Computed values

## Sr3Ti2SnO9 in P-3m1
r²SCAN results
atomic volume: 12.4 Å³ per atom

## WGe2 in I4/mmm, +2% biaxial strain in the (001) plane, other dimensions held
r²SCAN results
D(E) averaged from about 0.2 eV below to about 0.2 eV above E<sub>F</sub>: 0.203 states/eV per atom
mean Fermi velocity ⟨v<sub>F</sub>⟩: 4.356 10⁵ m/s
strain energy: 16.61 meV atom⁻¹
half-trace of the in-plane stress tensor (compression negative): 8.443 GPa

## CdI2-type S<sub>2</sub>Si, biaxial ε<sub>∥</sub> = +1.5%, (0001) plane
MACE-MPA-0+D3(BJ) (machine-learned potential) results
lowest zone-centre optic mode frequency (negative when imaginary): 223.8 1/cm

## tetragonal ordered Mg<sub>0.2</sub>Zn<sub>0.8</sub>O in I4/mmm, biaxial ε<sub>∥</sub> = +0.75%, (100) plane
GGA-PBEsol results
lowest zone-centre optic mode frequency (negative when imaginary): 88.42 1/cm
lattice thermal conductivity at 300 K, averaged over x, y and z: 8.823 W/mK
lattice thermal conductivity perpendicular to the c axis at 300 K: 9.459 W/mK
average lattice thermal conductivity of the isotopically pure crystal at 300 K: 8.909 W/mK

## monoclinic ordered CuZn<sub>0.5</sub>Cd<sub>0.5</sub>VO<sub>4</sub> in C2/m, biaxial ε<sub>∥</sub> = +1.5%, (001) plane
r²SCAN results
average electronic part of the relative permittivity: 5.983
long-wavelength index of refraction (isotropic average): 2.446

## cubic RhCu intermetallic in Pm-3m
HSE12 results
atomic volume: 12.9 Å³ per atom

## orthorhombic Nb<sub>3</sub>MoRu<sub>2</sub> intermetallic in Cmmm
r2SCAN+SOC results
formation energy per atom: -0.28 eV/atom

## monoclinic PdSeTe in P2<sub>1</sub>/c, +1.6% strain applied along the [010] axis
r2SCAN+rVV10 results
unit cell dimension a: 6.669 Å
unit-cell parameter b: 6.358 Å
unit-cell edge length c: 6.404 Å
mass per unit volume: 7.658 g/cm3
average nearest-neighbor distance: 2.562 Å
shortest bond length from Se to its first coordination sphere: 2.393 Å

## monoclinic ScAgS<sub>2</sub> (scandium silver sulfide) in C2
mBJ results
effective mass of electrons: 0.80 m₀

## Hg4S3Te in R3m
PET-OMAD-S (machine-learned potential) results
bulk modulus K: 52 GPa

## MgHfAg4 in Cmmm
HSE results
formation energy per atom: -0.08 eV/atom

## orthorhombic ordered Zn<sub>0.25</sub>Cd<sub>0.75</sub>Te in Pmm2
PET-MAD-S 1.6 (machine-learned potential) results
G<sub>VRH</sub>: 15.00 GPa
VRH Young's modulus: 39.97 GPa
Hill-averaged Poisson ratio: 0.333
polycrystalline longitudinal elastic wave velocity v<sub>l</sub>: 3.245 km s⁻¹
v<sub>t</sub> (polycrystal): 1.626 km s⁻¹
Debye temperature from elastic constants: 168.6 K

## MgCd3S4 in P-43m
r²SCAN results
G<sub>VRH</sub>: 18.10 GPa
VRH Young's modulus: 49.41 GPa
elastic tensor component C<sub>11</sub>: 74.01 GPa
elastic tensor component C<sub>12</sub>: 54.42 GPa
elastic tensor component C<sub>44</sub>: 27.28 GPa

## cubic Si in Ia-3, biaxial ε<sub>∥</sub> = -1%, (111) plane
modified Tersoff (force field) results
atomic volume: 18.0 Å³ per atom
lab value: unstrained Si (Ia-3): volume 18.26 Å³/atom (diffraction)

## BaSrCa2Cu in P4/mmm
PET-OMat-S (machine-learned potential) results
bulk modulus K: 15 GPa

## WMo2S5Se in P3m1
HSE06+D3(BJ) results
effective mass of electrons: 0.57 m₀